First-principles data

Calculations on Ta19C20 in I4/m with a learned potential, on a structure that the potential relaxed and DFT didn't yield a volume by a learned potential, on a structure that it relaxed and DFT didn't of 11.21 Å³ per atom, a formation energy by a learned potential, on a structure that it relaxed and DFT didn't of -0.647 eV per atom and an energy above rivals by a learned potential, on a structure that it relaxed and DFT didn't of 70 meV per atom.
With a learned potential, on a structure that the potential relaxed and DFT didn't, we obtain for Ni2Si in Fm-3m a volume by a learned potential, on a structure that it relaxed and DFT didn't of 12.19 Å³ per atom, a formation energy by a learned potential, on a structure that it relaxed and DFT didn't of -0.357 eV per atom and an energy above rivals by a learned potential, on a structure that it relaxed and DFT didn't of 194 meV per atom. Measurements on Ni2Si (Pnma) find a formation enthalpy of -141 kJ/mol (thermochemical value of Oelsen and Samson-Himmelstjerna). Measurements on Ni2Si (P63/mmc) find a volume of 10.22 Å³/atom (diffraction).
With a learned potential, on a structure that the potential relaxed and DFT didn't, we obtain for Ti5Fe4Tl2 in Cmmm a volume by a learned potential, on a structure that it relaxed and DFT didn't of 15.29 Å³ per atom, a formation energy by a learned potential, on a structure that it relaxed and DFT didn't of -0.154 eV per atom and an energy above rivals by a learned potential, on a structure that it relaxed and DFT didn't of 84 meV per atom.
With a learned potential, on a structure that the potential relaxed and DFT didn't, we obtain for Hf10Ga6Ge in P-31m a volume by a learned potential, on a structure that it relaxed and DFT didn't of 19.35 Å³ per atom, a formation energy by a learned potential, on a structure that it relaxed and DFT didn't of -0.523 eV per atom and an energy above rivals by a learned potential, on a structure that it relaxed and DFT didn't of 47 meV per atom.
Calculations on OsBeGe in Fdd2 with a learned potential, on a structure that the potential relaxed and DFT didn't yield a volume by a learned potential, on a structure that it relaxed and DFT didn't of 12.10 Å³ per atom, a formation energy by a learned potential, on a structure that it relaxed and DFT didn't of -0.204 eV per atom and an energy above rivals by a learned potential, on a structure that it relaxed and DFT didn't of -14 meV per atom.
Calculations on ZrCo2P2 in I4/mmm with a learned potential, on a structure that the potential relaxed and DFT didn't yield a volume by a learned potential, on a structure that it relaxed and DFT didn't of 12.57 Å³ per atom, a formation energy by a learned potential, on a structure that it relaxed and DFT didn't of -0.946 eV per atom and an energy above rivals by a learned potential, on a structure that it relaxed and DFT didn't of 58 meV per atom.
Calculations on Hf2Zr3N6 in P-3m1 with a learned potential, on a structure that the potential relaxed and DFT didn't yield a volume by a learned potential, on a structure that it relaxed and DFT didn't of 12.00 Å³ per atom, a formation energy by a learned potential, on a structure that it relaxed and DFT didn't of -1.730 eV per atom and an energy above rivals by a learned potential, on a structure that it relaxed and DFT didn't of 87 meV per atom.
Calculations on zirconium monogermanide in Fm-3m with a learned potential, on a structure that the potential relaxed and DFT didn't yield a volume by a learned potential, on a structure that it relaxed and DFT didn't of 20.05 Å³ per atom, a formation energy by a learned potential, on a structure that it relaxed and DFT didn't of -0.786 eV per atom and an energy above rivals by a learned potential, on a structure that it relaxed and DFT didn't of 82 meV per atom.
With a learned potential, on a structure that the potential relaxed and DFT didn't, we obtain for WSi2N4 in P63/mmc a volume by a learned potential, on a structure that it relaxed and DFT didn't of 10.21 Å³ per atom, a formation energy by a learned potential, on a structure that it relaxed and DFT didn't of -1.021 eV per atom and an energy above rivals by a learned potential, on a structure that it relaxed and DFT didn't of -63 meV per atom.
Calculations on K4Si5O12 in I-4 with a learned potential, on a structure that the potential relaxed and DFT didn't yield a volume by a learned potential, on a structure that it relaxed and DFT didn't of 15.87 Å³ per atom, a formation energy by a learned potential, on a structure that it relaxed and DFT didn't of -2.853 eV per atom and an energy above rivals by a learned potential, on a structure that it relaxed and DFT didn't of 66 meV per atom.
With a learned potential, on a structure that the potential relaxed and DFT didn't, we obtain for LiZr2Pd2 in I4/mmm a volume by a learned potential, on a structure that it relaxed and DFT didn't of 17.18 Å³ per atom, a formation energy by a learned potential, on a structure that it relaxed and DFT didn't of -0.546 eV per atom and an energy above rivals by a learned potential, on a structure that it relaxed and DFT didn't of 4 meV per atom.
Calculations on K21BaV7O29 in R3 with a learned potential, on a structure that the potential relaxed and DFT didn't yield a volume by a learned potential, on a structure that it relaxed and DFT didn't of 19.26 Å³ per atom, a formation energy by a learned potential, on a structure that it relaxed and DFT didn't of -2.259 eV per atom and an energy above rivals by a learned potential, on a structure that it relaxed and DFT didn't of 81 meV per atom.
Calculations on Sr2Hf6N9 in P-31m with a learned potential, on a structure that the potential relaxed and DFT didn't yield a volume by a learned potential, on a structure that it relaxed and DFT didn't of 13.83 Å³ per atom, a formation energy by a learned potential, on a structure that it relaxed and DFT didn't of -1.716 eV per atom and an energy above rivals by a learned potential, on a structure that it relaxed and DFT didn't of 4 meV per atom.
Calculations on KTi6Nb3Pb3Sn2 in C2/m with a learned potential, on a structure that the potential relaxed and DFT didn't yield a volume by a learned potential, on a structure that it relaxed and DFT didn't of 21.46 Å³ per atom, a formation energy by a learned potential, on a structure that it relaxed and DFT didn't of -0.244 eV per atom and an energy above rivals by a learned potential, on a structure that it relaxed and DFT didn't of 42 meV per atom.
Calculations on K3Zn2As2 in R-3m with a learned potential, on a structure that the potential relaxed and DFT didn't yield a volume by a learned potential, on a structure that it relaxed and DFT didn't of 31.32 Å³ per atom, a formation energy by a learned potential, on a structure that it relaxed and DFT didn't of -0.451 eV per atom and an energy above rivals by a learned potential, on a structure that it relaxed and DFT didn't of 54 meV per atom.
Calculations on Sc2Se in P4/nmm with a learned potential, on a structure that the potential relaxed and DFT didn't yield a volume by a learned potential, on a structure that it relaxed and DFT didn't of 21.73 Å³ per atom, a formation energy by a learned potential, on a structure that it relaxed and DFT didn't of -1.181 eV per atom and an energy above rivals by a learned potential, on a structure that it relaxed and DFT didn't of 29 meV per atom.
Calculations on Ti4Cu3Pb2 in I4/mmm with a learned potential, on a structure that the potential relaxed and DFT didn't yield a volume by a learned potential, on a structure that it relaxed and DFT didn't of 17.92 Å³ per atom, a formation energy by a learned potential, on a structure that it relaxed and DFT didn't of 0.000 eV per atom and an energy above rivals by a learned potential, on a structure that it relaxed and DFT didn't of 120 meV per atom.
With a learned potential, on a structure that the potential relaxed and DFT didn't, we obtain for Ti2AlSi2Se in Cmcm a volume by a learned potential, on a structure that it relaxed and DFT didn't of 15.56 Å³ per atom, a formation energy by a learned potential, on a structure that it relaxed and DFT didn't of -0.666 eV per atom and an energy above rivals by a learned potential, on a structure that it relaxed and DFT didn't of 106 meV per atom.
Calculations on ScZr4Te4 in I4/m with a learned potential, on a structure that the potential relaxed and DFT didn't yield a volume by a learned potential, on a structure that it relaxed and DFT didn't of 24.60 Å³ per atom, a formation energy by a learned potential, on a structure that it relaxed and DFT didn't of -0.942 eV per atom and an energy above rivals by a learned potential, on a structure that it relaxed and DFT didn't of 85 meV per atom.
Calculations on Y2CuN in P4/nmm with a learned potential, on a structure that the potential relaxed and DFT didn't yield a volume by a learned potential, on a structure that it relaxed and DFT didn't of 18.27 Å³ per atom, a formation energy by a learned potential, on a structure that it relaxed and DFT didn't of -0.835 eV per atom and an energy above rivals by a learned potential, on a structure that it relaxed and DFT didn't of 252 meV per atom.
Calculations on ZrNbTe4 in Cmcm with a learned potential, on a structure that the potential relaxed and DFT didn't yield a volume by a learned potential, on a structure that it relaxed and DFT didn't of 27.94 Å³ per atom, a formation energy by a learned potential, on a structure that it relaxed and DFT didn't of -0.727 eV per atom and an energy above rivals by a learned potential, on a structure that it relaxed and DFT didn't of 68 meV per atom.
With a learned potential, on a structure that the potential relaxed and DFT didn't, we obtain for Cu5TeS2 in I41md a volume by a learned potential, on a structure that it relaxed and DFT didn't of 17.57 Å³ per atom, a formation energy by a learned potential, on a structure that it relaxed and DFT didn't of -0.079 eV per atom and an energy above rivals by a learned potential, on a structure that it relaxed and DFT didn't of 129 meV per atom.
With a learned potential, on a structure that the potential relaxed and DFT didn't, we obtain for Y4Si3 in I-43d a volume by a learned potential, on a structure that it relaxed and DFT didn't of 23.79 Å³ per atom, a formation energy by a learned potential, on a structure that it relaxed and DFT didn't of -0.811 eV per atom and an energy above rivals by a learned potential, on a structure that it relaxed and DFT didn't of 23 meV per atom.
Calculations on Cu4AsTe5 in Pmmn with a learned potential, on a structure that the potential relaxed and DFT didn't yield a volume by a learned potential, on a structure that it relaxed and DFT didn't of 22.68 Å³ per atom, a formation energy by a learned potential, on a structure that it relaxed and DFT didn't of 0.073 eV per atom and an energy above rivals by a learned potential, on a structure that it relaxed and DFT didn't of 155 meV per atom.